| compound | space group | system | experimental value | theory | result |
|---|---|---|---|---|---|
| ScMn4Al8 | I4/mmm | - | volume 14.99 Å³/atom (diffraction) | MACE-MPA-0 (machine-learned potential) | volume per atom 14.6 A^3/atom |
| Sr2TiNbO6 | I4/m | +2% uniaxial strain along [100], other dimensions held | - | PW91 | DOS within ~0.2 eV of EF 0.218 states/eV per atom |
| GeSe | - | sheet | - | DFT (PBE) | E_vac − E_VBM 4.52 eV |
| HfV3O8 | Cm | - | - | DFT (PBEsol) | enthalpy of formation -2.69 eV per atom |
| tin(II) selenide (SnSe) | - | 2D sheet, biaxially strained in plane by +2.25% | - | DFT (LDA) | E_vac − E_VBM 4.92 eV |
| LaMn4Al8 | I4/mmm | - | - | DFT (PBE) | max. atomic spin moment ms 2.090 Bohr magnetons |
| GeSe2O6 | P21/c | - | band gap 5.27 eV (powder, optical diffuse reflectance) | PBE0+D3(BJ)-ATM | calculated band-gap energy 5.47 eV |
| Pt3Fe3Co2 | P-4m2 | - | - | DFT (PBEsol) | volume per atom 12.7 A^3/atom |